Calculated properties

## GeSi3 in Pmma
HSEsol results
computed band gap E<sub>g</sub>: 1.0 eV

## hexagonal VSiC<sub>2</sub> in P6<sub>3</sub>mc, uniaxial [1-100] strain of -2.25%
DFT (r2SCAN) results
computed band gap E<sub>g</sub>: 0.0 eV

## alpha-CsSO<sub>2</sub>F, -1% (001) biaxial strain
PBE0@PBE results
computed band gap E<sub>g</sub>: 7.0 eV

## tetragonal intermetallic RuCuAl<sub>4</sub> in P4/nmm, +1% (001) biaxial strain
PW91 results
computed band gap E<sub>g</sub>: 0.0 eV

## tungsten oxide (WO<sub>2</sub>), ultrathin sheet
HSE06@PBE results
computed band gap E<sub>g</sub>: 2.2 eV

## trigonal ordered Sn<sub>0.25</sub>Si<sub>0.75</sub> in P-3m1, -1.5% biaxial strain in (10-10), no Poisson relaxation
DFT (PBE) results
computed band gap E<sub>g</sub>: 0.0 eV

## CuAu-ordered GaP<sub>0.5</sub>As<sub>0.5</sub>
B3PW91 results
computed band gap E<sub>g</sub>: 1.9 eV
experiment: GaP0.5As0.5 (alloy, F-43m): band gap 2.05 eV

## ordered As<sub>2</sub>Se<sub>1.5</sub>S<sub>1.5</sub>, ultrathin sheet, uniaxial ε = +2% along the shortest lattice translation
PBE0@PBE results
computed band gap E<sub>g</sub>: 3.2 eV

## trigonal sodium tantalum niobium oxide (Na<sub>3</sub>TaNb<sub>2</sub>O<sub>9</sub>) in P-3m1, P = 10 GPa
HSE06@PBE results
computed band gap E<sub>g</sub>: 3.8 eV

## orthorhombic Cd<sub>3</sub>PBi in Pmm2
DFT (PBEsol) results
computed band gap E<sub>g</sub>: 0.0 eV

## KLiTa2O6 in C2, +1% biaxial strain in the (010) plane
PBE0@PBE results
computed band gap E<sub>g</sub>: 6.8 eV

## InGaAl4N6 in P3m1, at 7.5 GPa
PBE0@PBE results
computed band gap E<sub>g</sub>: 3.4 eV

## monoclinic ordered GaP<sub>0.625</sub>As<sub>0.375</sub> in Pm, +1.5% biaxial strain in (100), no Poisson relaxation
GLLB-SC results
computed band gap E<sub>g</sub>: 1.4 eV

## Mn2SeTe in P-6m2, +1.6% biaxial strain in the (0001) plane
DFT (PBE) results
computed band gap E<sub>g</sub>: 0.0 eV
experiment: Mn2SeTe (alloy, P63mc): band gap 2.7 eV (film, UV-visible optical transmission)

## orthorhombic ZnSeO<sub>4</sub> in Pnma, lattice fixed to that of ZnSO<sub>4</sub>
mBJ results
computed band gap E<sub>g</sub>: 4.4 eV

## zinc-blende ZnTe, +0.5% (001) biaxial strain
DFT (PBEsol) results
computed band gap E<sub>g</sub>: 1.2 eV
experiment: unstrained ZnTe (F-43m): band gap 2.2 eV (approximate)

## rhombohedral zinc titanium tin oxide (Zn<sub>2</sub>TiSnO<sub>6</sub>) in R3
DFT (PBE) results
computed band gap E<sub>g</sub>: 2.6 eV

## Ba2LiScO4 in P4/mmm, -1% biaxial strain in the (001) plane
DFT (PBE) results
computed band gap E<sub>g</sub>: 1.9 eV

## tetragonal cesium potassium magnesium selenide (CsKMgSe<sub>2</sub>) in P-4m2
GW (G0W0@PBE) results
computed band gap E<sub>g</sub>: 2.8 eV

## TaNbO5 in P21/m, -3.6% uniaxial strain along [010], other dimensions held
HSE06@PBE results
computed band gap E<sub>g</sub>: 4.2 eV

## monoclinic scandium indium gallium oxide (Sc<sub>2</sub>InGaO<sub>6</sub>) in Cm, Cm ordered phase, 29% dissimilar pairs
hybrid DFT (HSE06) results
remark: doubtful: the cell's symmetry or starting geometry may have kept it from a lower structure
computed band gap E<sub>g</sub>: 4.6 eV

## orthorhombic rubidium platinum sulfide (Rb<sub>2</sub>PtS<sub>2</sub>) in Immm, -3% (001) biaxial strain
HSE06@PBE results
computed band gap E<sub>g</sub>: 2.3 eV

## Sn3S5Se in P3m1, -1.5% biaxial strain in the (0001) plane
DFT (PBEsol) results
computed band gap E<sub>g</sub>: 0.6 eV

## rock-salt GeTe
B3LYP results
computed band gap E<sub>g</sub>: 0.9 eV
experiment: GeTe (R3m): optical gap 0.8 eV (crystalline, approximate absorption edge, probably Burstein-shifted above the true gap)